First-principles data

| formula | symmetry | case | functional | remark | result | experimental value |
|---|---|---|---|---|---|---|
| cubic PdTi6Sb | No. 225 | - | DFT (r2SCAN) | - | calculated band gap 0.00 eV | - |
| orthorhombic ZnPtC2N2 | No. 36 | - | DFT (r2SCAN) | - | formation enthalpy 0.08 eV per atom | - |
| hexagonal Hf5Si3 | No. 193 | compare: mixture | RPBE | - | volume calculated with the RPBE functional 18.94 Å^3/atom; ΔEf (RPBE) -0.714 eV per atom | formation enthalpy = -559 kJ/mol (298 K) |
| orthorhombic NbTa4Si2B | No. 46 | - | DFT-PBE | - | magnetization M 0.00 Bohr magnetons per atom | - |
| hexagonal potassium phosphide | No. 194 | - | hybrid DFT (HSE06) | - | calculated band gap 0.88 eV | - |
| trigonal nickel monoiodide | No. 164 | - | DFT (r2SCAN) | the magnetic order is undecided | highest magnetic moment on any atom 0.88 Bohr magnetons; magnetisation μ0M 0.00 T; abs(P(EF)) 0.0 %; energy by which FM order is favored over the best competing order -0.5 meV per magnetic atom | - |
| orthorhombic Bi3O4HS | No. 36 | - | r2SCAN+rVV10 | - | formation enthalpy -1.17 eV per atom | - |
| calcite-type scandium borate | - | - | hybrid DFT (HSE06) | - | average volume per atom 10.0 Å^3/atom | volume = 9.93 Å³/atom (diffraction) |
| tetragonal Ni2VScSb2 | No. 122 | - | DFT (r2SCAN) | - | magnetization M 0.33 Bohr magnetons per atom | - |
| cryolite-type ScNa3Cl6 | - | - | r2SCAN+rVV10 | - | hydrolysis energy (forming HCl) 0.00 eV per H₂O | - |
| TiS | P63/mmc | no spin | DFT-PBE | - | bulk modulus K 139 GPa | - |
| orthorhombic VMgAc2O6 | No. 53 | - | r2SCAN+U | - | crystal density 8.29 g cm⁻³; energy relative to competing phases 29 meV atom⁻¹ | - |
| orthorhombic Cu2SrGeSe4 | No. 40 | - | DFT (r2SCAN) | - | crystal density 5.24 g cm⁻³; energy relative to competing phases 12 meV atom⁻¹; E_coh 3.76 eV per atom | density = 5.279 g/cm³ (orthorhombic, single crystal, from X-ray cell) |
| rhombohedral ordered Cs0.5Rb0.5Au | No. 166 | - | DFT-PBE | - | average volume per atom 48.2 Å^3/atom | - |
| TbAuIn | P-62m | - | DFT-PBE | - | average volume per atom 23.4 Å^3/atom | volume = 22.49 Å³/atom (diffraction) |
| triclinic CuAgCl4 | No. 2 | - | r2SCAN+rVV10 | - | magnetization M 0.00 Bohr magnetons per atom | - |
| triclinic Ag2Li2O3 | No. 2 | - | DFT (r2SCAN) | - | average volume per atom 12.5 Å^3/atom | - |
| orthorhombic PdCuBa2O4 | No. 74 | - | DFT (r2SCAN) | - | formation enthalpy -1.77 eV per atom | - |
| PrIrGe | Pnma | - | DFT-PBE | 4f moments left out | magnetization M 0.00 Bohr magnetons per atom | - |
| trigonal Co2SbO6 | No. 162 | - | r2SCAN+U | - | formation enthalpy -1.22 eV per atom | - |
| rhombohedral ZnK4P2 | No. 166 | - | r2SCAN+rVV10 | - | average volume per atom 33.5 Å^3/atom | volume = 34.53 Å³/atom (diffraction) |
| orthorhombic VZrSi | No. 62 | - | DFT-PBE | - | formation enthalpy -0.73 eV per atom | - |
| tetragonal Al3Rb2Cs2F13 | No. 123 | - | DFT (r2SCAN) | - | formation enthalpy -3.56 eV per atom | - |
| monoclinic CrMnLi2O4 | No. 12 | - | r2SCAN+U | - | crystal density 4.25 g cm⁻³; energy relative to competing phases 29 meV atom⁻¹ | - |
| tetragonal lead bismuth oxybromide | No. 107 | - | r2SCAN+rVV10 | - | formation enthalpy -1.37 eV per atom | - |
| TeSO5 | P21 | - | r2SCAN+rVV10 | - | crystal density 4.15 g cm⁻³; E_coh 4.07 eV per atom | - |
| rhombohedral CoYCsO4 | No. 148 | - | r2SCAN+U | - | crystal density 4.14 g cm⁻³ | - |
| Chevrel-phase Mo3S4 | - | without spin polarization | DFT (r2SCAN) | - | crystal density 5.11 g cm⁻³; E_coh 4.89 eV per atom; total density of states (TDOS) at EF 0.58 per eV per atom | Mo3S4 (R-3): density = 5.2 g/cm³ (X-ray density from lattice parameters) |
| rhombohedral BaLiI3 | No. 167 | - | r2SCAN+rVV10 | - | crystal density 4.81 g cm⁻³; energy relative to competing phases 65 meV atom⁻¹; E_coh 3.38 eV per atom | - |
| orthorhombic BeNH2Br | No. 20 | - | r2SCAN+rVV10 | - | average volume per atom 12.6 Å^3/atom | - |
| cubic iron monosilicide | No. 221 | - | DFT-PBE | - | formation enthalpy -0.48 eV per atom | FeSi (P213): formation enthalpy = -80.39 kJ/mol (298 K, calorimetry by Körber and Oelsen) |
| hexagonal ordered KW1.5Mo1.5Te3 | No. 174 | without spin polarization | r2SCAN+rVV10 | - | formation enthalpy -0.38 eV per atom | - |